Calculated properties

In experiments on bulk YB4 (tetragonal, P4/mbm), the band gap is 0 eV (a metal, no gap). When the (101) surface of YB4 (P4/mbm) (5.2 Å film) is calculated with r2SCAN, the calculated E_gap is 0.0 eV.

We ran HSE06 on the (110) surface of WMn2Si (No. 225) (4.1 Å thick) and found that its calculated E_gap is 0.0 eV.

When the (100) surface of Rh2In5 (No. 12) (13.2 Å thick) is calculated with BEEF-vdW, the calculated E_gap is 0.0 eV.

Measurements on bulk TeO2 (P41212) find a band gap of 3.58 eV (powder, 295 K, diffuse reflectance). When the (101) surface of alpha-tellurium dioxide (No. 92) (4.1 Å thick) is calculated with HSE06, the calculated E_gap is 3.2 eV.

We ran WC on the (11-20) surface of Hf2ZrC2N (No. 164) (9.8 Å thick) and found that its calculated E_gap is 0.0 eV.

We ran HSEsol on a sheet of HfSn4S9Se (Cm) (2 layers) and found that its calculated E_gap is 1.3 eV.

When La5Cu4Zn (P4/mmm) is calculated with HSEsol, the calculated E_gap is 0.0 eV.

We ran OFR2 on CaCdCu4O6 (No. 25) and found that its calculated E_gap is 0.0 eV.